Calculated properties

We ran RPBE on the (110) surface of white tin (Sn) (12.4 Å thick) (remark: doubtful: the k-mesh, or the interpolation on it, may be too coarse) and found that its density of electronic states g(E) within roughly 0.2 eV on either side of the Fermi level is 0.633 states/eV per atom. We ran r²SCAN on K4Na4O2ICl3 (Amm2) and found that its formation energy is -1.6 eV atom⁻¹. When Ca_Y in a sheet of YInSSe2 (x_Ca = 25%) is calculated with r²SCAN, the maximum spin magnetic moment on a single atom is 0.068 μ_B. We ran r²SCAN on SnSi2Ge3 (P3m1) (remark: doubtful: it includes the strain energy of another functional's geometry) and found that its formation energy is 0.1 eV atom⁻¹. When NaBiTi2O6 (R3) is calculated with HSE06+D3(BJ), the calculated widest band gap in the vicinity of the Fermi level is 4.085 eV and the calculated energy gap between occupied and unoccupied states is 4.085 eV. Experimentally, Bi0.5Na0.5TiO3 (rhombohedral perovskite, R3c) has a band gap of 3.3 eV. When VCrF6 (R-3) is calculated with CHGNet 0.3.0 (machine-learned potential), the aggregate shear-wave velocity V_S is 2.519 km/s and the Θ_D (elastic) is 351.3 K. We ran PBE on the (11-20) surface of CoNi2Si6 (P-3m1) (7.6 Å thick) (remark: doubtful) and found that its density of electronic states g(E) within roughly 0.2 eV on either side of the Fermi level is 0.249 states/eV per atom. We ran LDA on Ir_Co (next to 2 Co, 5 Cu and 5 Ni) in CoNiCu2 (Cm) (1 in every 6 substituted) (remark: doubtful) and found that its net spin magnetic moment per cell is 11.05 μ_B. When pyrite-type PtP2 (Pa-3) is calculated with HSE06@PBE, the calculated bandgap energy is 1.7 eV. We ran PBE on Cd substituting for Al in AlB2 (P6/mmm) (1 in 8) and found that its density of electronic states g(E) within roughly 0.4 eV on either side of the Fermi level is 0.140 states/eV per atom. We ran PBE on the (001) surface of orthorhombic PdGe (6.3 Å thick) and found that its E_surf is 1.2 J/m^2. We ran LDA on TiNbMo2 (Imm2) and found that its density of electronic states g(E) within roughly 0.2 eV on either side of the Fermi level is 0.812 states/eV per atom and its mean Fermi speed is 4.559 10⁵ m/s. When a thin (110)-oriented layer of LaAu2 (ca. 8 Å thick, outermost gold exchanged for zinc) is calculated with PBEsol, the density of electronic states g(E) within roughly 0.2 eV on either side of the Fermi level is 0.760 states/eV per atom. When the (110) surface of Rb3BrI2 (P4/mmm) (9.1 Å thick) is calculated with PBEsol, the E_surf is 0.1 J/m^2. When MgZnSe2 (P63mc) is calculated with AM05, the calculated min. direct gap is 1.721 eV. When neutral V_N (site 3 of 3) in W4MoN5 (P-6m2) (supercell of 40 atoms) is calculated with rev-vdW-DF2, the density of electronic states g(E) within roughly 0.4 eV on either side of the Fermi level is 0.490 states/eV per atom. When ScSbTe3 (P2/m) is calculated with LDA (remark: doubtful: the gap is so narrow that the bands may be crossed or inverted), the calculated bandgap energy is 0.0 eV. When the (010) surface of Na2CdSnSe4 (C2/m) (4.0 Å film) is calculated with revPBE, the EA is 3.4 eV. We ran RPBE on PbB2GeO6 (R-3) and found that its calculated widest band gap in the vicinity of the Fermi level is 3.799 eV and its calculated energy gap between occupied and unoccupied states is 3.799 eV. When Ag2Ni2Cd3Sn3 (Pm) is calculated with AM05 (remark: doubtful: it includes the strain energy of another functional's geometry), the formation energy is 0.0 eV atom⁻¹. When neutral V_Sc in AuCu3-type ScPd3 (32-atom supercell, Pd-rich conditions) is calculated with PBEsol, the defect formation energy is 1.9 eV. We ran PBEsol on a thin (001)-oriented layer of Fe3Ni2 (film thickness ca. 13 Å, Miller indices {100} in the underlying tetragonal lattice, Co substitution at the outermost Ni positions) and found that its total magnetic moment per atom is 2.0 Bohr magnetons per atom. We ran r²SCAN on neutral Mg_Al in MgInAlO4 (R3m) (supercell of 28 atoms) and found that its calculated widest band gap in the vicinity of the Fermi level is 3.394 eV and its calculated energy gap between occupied and unoccupied states is 0.000 eV. We ran r²SCAN on the (100) surface of Co2NiSi6 (I4/mmm) (5.6 Å thick) (remark: doubtful: the cells may differ in a second way, such as a distortion that only some of them made, so their differences needn't come from the stated change) and found that its electron work function is 4.9 eV.